DFT results

Au2SnSb (space group P4/mmm), under uniaxial strain of +1.6% in the [110] direction
functional: GGA-PBEsol
V/N: 22.8 Å³ per atom

CsTlTaCl6 (space group P3m1), +1.5% biaxial strain in the (0001) plane
functional: r²SCAN-L
V/N: 29.0 Å³ per atom

LuSF (space group P4/nmm)
functional: PET-OMAD-S+D3(BJ) (machine-learned potential)
V/N: 14.7 Å³ per atom
measured: LuSF (R-3m): volume = 18.72 Å³/atom (diffraction)

Mo3Ru3AgAl (space group Pmm2)
functional: SOGGA
V/N: 14.5 Å³ per atom

Ga2SeSTe (space group Cc)
functional: GGA-PBEsol
V/N: 26.6 Å³ per atom

rock-salt SnTe (space group Fm-3m), -1.6% uniaxial strain along [001]
functional: HSE
V/N: 31.6 Å³ per atom
measured: unstrained SnTe (Fm-3m): volume = 31.45 Å³/atom (diffraction)

Zr3NiGe2Si2 (space group Pmm2), under 15 GPa pressure
functional: r²SCAN
V/N: 15.6 Å³ per atom

C3H6N8 (space group P-1), under 4 GPa pressure
functional: r²SCAN+D3(BJ)-ATM
V/N: 7.4 Å³ per atom
measured: C3H6N8 (P-1) at ambient pressure: volume = 8.57 Å³/atom (150 K, diffraction)

ZnRhF6 (space group R-3)
functional: SevenNet-0 (machine-learned potential)
V/N: 13.4 Å³ per atom

CuIn2Bi (space group R3m)
functional: r²SCAN
V/N: 24.7 Å³ per atom

MgZnLa2In2 (space group Immm)
functional: HSE
V/N: 27.9 Å³ per atom

Ba3Sc2Bi4 (space group C2/m)
functional: GGA-PBEsol
V/N: 37.5 Å³ per atom